* CrReO₄ (space group P4̄3m): DFT (r2SCAN) bulk elastic modulus 88 GPa
* TiCo (space group P4/mmm): DFT (PBE) bulk elastic modulus 166 GPa; vs experiment: TiCo (Pm-3m): bulk modulus 154 GPa
* In2GaAsSb2 (space group Imm2): MACE-MPA-0 (machine-learned potential) bulk elastic modulus 44 GPa
* Al₄As₃P (space group P4̄3m): DFT (PBEsol) bulk elastic modulus 76 GPa
* CsRbCd2F6 (space group Fm-3m): DFT (PBE) bulk elastic modulus 54 GPa
* fcc La (space group Fm3̄m): DFT (PBEsol) bulk elastic modulus 27 GPa; vs experiment: bulk modulus 24.8 GPa (fcc)
* ZnCd₃O₄ (space group P4̄3m): DFT (r2SCAN) bulk elastic modulus 117 GPa
* Sc₂AlBiO₆ (space group R3): DFT (PBEsol) bulk elastic modulus 163 GPa